Computed values

Within PBE+rVV10L, ilmenite CdSnO₃ (remark: doubtful: it includes the strain energy of another functional's geometry) is found to have a total energy with respect to the C2/m structure of -99.72 meV per atom. ordered Cd₀.₈Zn₀.₂Te (space group Cm) (-0.5% biaxial strain in the (001) plane) was studied in DFT (PBEsol), where its direction-averaged hole mass mh (harmonic mean) equals 0.150 m_0, its strain energy per atom equals 0.346 meV per atom and its average of the two in-plane principal stresses (tension taken as positive) equals -0.287 GPa. Experiment gives RuS2 (Pa-3) a smallest direct gap of 1.85 eV. pyrite-type RuS₂ was studied in GW (G0W0@PBE), where its calculated minimum direct band gap equals 0.738 eV. Within DFT (PBE), an isolated sheet of InAl₂GaSe₆ (+1.2% biaxial strain in its plane) is found to have an average distance from each atom to its closest neighbor of 2.463 Å, a geometric thickness (center to center of the outermost atoms) of 6.191 Å, a d_min(In–first shell) of 2.679 Å and a longest center-to-vertex distance in the In coordination polyhedron of 2.758 Å. ZnGeN₂ (space group P6̄m2) was studied in r2SCAN+rVV10, where its N(E) within ~0.2 eV of EF equals 0.371 states/eV per atom. ScInSi2O7 (space group C2/m) was studied in r2SCAN+rVV10 (remark: doubtful: it includes the strain energy of another functional's geometry), where its ΔHf equals -3.05 eV per atom. ScYOsMg (space group F4̄3m) was studied in PET-MAD-S 1.6 (machine-learned potential), where its mean atomic volume equals 20.4 A^3/atom. Within DFT-LDA, ordered PtGe₀.₅Si₀.₅ (space group Pmc2₁) (remark: doubtful: it includes the strain energy of another functional's geometry) is found to have a ΔHf of -0.60 eV per atom. Within r2SCAN meta-GGA, GaAlB2N4 (space group Cm) (-3% biaxial strain in the (100) plane, other dimensions held) is found to have a direction-averaged hole mass mh (harmonic mean) of 0.739 m_0, a strain energy per atom of 34.52 meV per atom and an average of the two in-plane principal stresses (tension taken as positive) of -23.07 GPa. NiAl7 (space group I4/mmm) (+3.6% biaxial strain in the (001) plane, other dimensions held) was studied in DFT (PBE), where its N(E) within ~0.2 eV of EF equals 0.335 states/eV per atom. Within DFT-LDA, Al₂PBr (space group R3̄m) is found to have a mean atomic volume of 19.6 A^3/atom. Within DFT (PBEsol), Ga5AlP4As2 (space group Cm) is found to have a polycrystalline longitudinal sound velocity of 5.807 km/s, a transverse sound velocity vt of the polycrystalline aggregate of 3.364 km/s and a Debye temperature from elastic wave velocities of 403.1 K. IrCu₂ (space group P3̄m1) (-3% biaxial strain in the (0001) plane) was studied in DFT (PBE), where its N(E) within ~0.2 eV of EF equals 0.614 states/eV per atom, its strain energy per atom equals 36.96 meV per atom and its average of the two in-plane principal stresses (tension taken as positive) equals -15.96 GPa. Within SevenNet-l3i5 (machine-learned potential), LaBiAl₂O₆ (space group R32) (remark: without LO-TO splitting) is found to have a highest-frequency Γ mode without LO–TO splitting of 713 cm-1. Ho10CoGa3 (space group P63/mmc) was studied in DFT (PBE), where its mean atomic volume equals 25.9 A^3/atom. Within DFT (PBE), PbSiC₂ (space group P3m1) (remark: doubtful: it includes the strain energy of another functional's geometry) is found to have a ΔHf of 0.88 eV per atom. Within MACE-MPA-0 (machine-learned potential), Lu₂TaNbO₈ (space group C2) is found to have a Hill shear modulus of 70.37 GPa, a Young's modulus (Voigt–Reuss–Hill average) of 184.0 GPa, a Poisson's ratio νH in the Hill approximation of 0.307, a polycrystalline longitudinal sound velocity of 5.417 km/s, a transverse sound velocity vt of the polycrystalline aggregate of 2.858 km/s and a Debye temperature from elastic wave velocities of 414.6 K. Within DFT (PBE), TiGeO₄ (space group P4̄2₁m) is found to have a me* of 1.45 m_0. MnP-type NiSi (space group Pnma) (+1.5% biaxial strain in the (001) plane, other dimensions held) was studied in DFT (PBEsol), where its N(E) within ~0.2 eV of EF equals 0.266 states/eV per atom, its strain energy per atom equals 6.948 meV per atom and its average of the two in-plane principal stresses (tension taken as positive) equals 6.193 GPa. Within DFT-LDA, BeHgZn₆S₈ (space group P3m1) is found to have a calculated minimum direct band gap of 1.086 eV. Within rVV10, Mn₂AsBr (space group P3m1) (at 2 GPa) is found to have a calculated electronic band gap of 0.00 eV. CsCu3S2 (space group P-3m1) was studied in DFT (PBE), where its lowest q = 0 optical phonon frequency ν_opt (minus sign if imaginary) equals 50.94 cm-1, its average high-frequency dielectric constant equals 4.710 and its directionally averaged long-wavelength refractive index equals 2.170. Within HSE06@PBE, Y2TaNbO8 (space group C2) (+3% uniaxial strain along [010]) is found to have a calculated minimum direct band gap of 5.969 eV. Within PBE+D3(BJ), ordered WSe₀.₂₅S₁.₇₅ (space group Cm) (-3% biaxial strain in the (100) plane, other dimensions held) is found to have a direction-averaged hole mass mh (harmonic mean) of 0.778 m_0, a strain energy per atom of 32.05 meV per atom and an average of the two in-plane principal stresses (tension taken as positive) of -10.12 GPa. Within DFT (PBE), Pb₂ZrTiO₆ (space group P4/mmm) is found to have a lowest q = 0 optical phonon frequency ν_opt (minus sign if imaginary) of -274.4 cm-1. Na6S5O (space group P31m) was studied in HSE06@PBE, where its calculated minimum direct band gap equals 2.543 eV. WTi₂SnS₈ (space group C2/m) was studied in GFN1-xTB (tight binding), where its mean atomic volume equals 18.6 A^3/atom. AlCu₂InO₄ (space group P3̄m1) was studied in DFT (PBEsol) (remark: doubtful), where its direction-averaged hole mass mh (harmonic mean) equals 1.204 m_0. In experiments on Al0.25Ga0.75N (alloy, P63mc), the band gap is 3.95 eV (film, 106 nm, 300 K, spectroscopic ellipsometry). Within DFT (PBEsol), ordered Al₀.₂₅Ga₀.₇₅N (space group P3m1) (-2.25% uniaxial strain along [11-20], other dimensions held) is found to have a calculated electronic band gap of 2.30 eV. As measured, AgGaS2 (I-42d) has a bulk modulus of 60 GPa (give or take 8, by high-pressure x-ray diffraction). Within MACE-MPA-0 (machine-learned potential), AgGaS₂ (space group I4̄2d) (on the lattice of AgGaSe2) is found to have a B0 of 27 GPa. Experimentally, Ni (Fm-3m) has a shear modulus of 73 GPa (approximate, depends on sample preparation), a Young's modulus of 207 GPa (bulk) and a C11 of 246.5 GPa (fcc). Ni was studied in PBE+rVV10L, where its N(E) within ~0.2 eV of EF equals 1.672 states/eV per atom, its Fermi velocity averaged over the Fermi surface equals 2.792 10⁵ m/s, its spin polarization near the Fermi level equals -79.23 %, its Hill shear modulus equals 97.38 GPa, its Young's modulus (Voigt–Reuss–Hill average) equals 252.3 GPa and its C11 equals 285.5 GPa. YFe₂ (space group P6₃/mmc) was studied in DFT (PBE) (remark: doubtful: it includes the strain energy of another functional's geometry), where its ΔHf equals -0.01 eV per atom.